Simulation summary

| Formula | Symmetry | Case | Functional | Remark | Computed bandgap [eV] | experiment |
|---|---|---|---|---|---|---|
| AlGa2As3 | P3m1, #156 | (11-20) face, film thickness 8.1 Å | HSE06@PBE | - | 1.7 | - |
| LiSc | P4/mmm | (110) surface, 12.5 Å film | AM05 | - | 0.0 | - |
| PtPd3Sr2 | R-3m, #166 | - | PBEsol | - | 0.0 | - |
| Sr2TiSnO6 | I4/m | - | HSEsol | - | 4.6 | - |
| silver gallate (AgGaO2) | P3m1, #156 | (11-20) face, film thickness 6.4 Å | PBE | doubtful: the cells may differ in a second way, such as a distortion that only some of them made, so their differences needn't come from the stated change | 0.8 | bulk AgGaO2 (R-3m): optical gap 2.4 eV (powder, optical onset) |
| beta-trisilicon tetranitride | P6_3/m, #176 | - | HSE06@PBE | - | 5.7 | Si3N4 (amorphous): band gap 5.0 eV (approximate value) |
| rutile HfO2 | P42/mnm | (001) surface, 8.0 Å film | HSE06@PBE | - | 4.8 | bulk HfO2 (phase not stated): band gap 5.68 eV |
| tetragonal GeS2 | I-42d | (110) surface, 9.8 Å film | PBE | - | 2.0 | bulk GeS2 (amorphous): optical gap 3.2 eV (298 K, approximate) |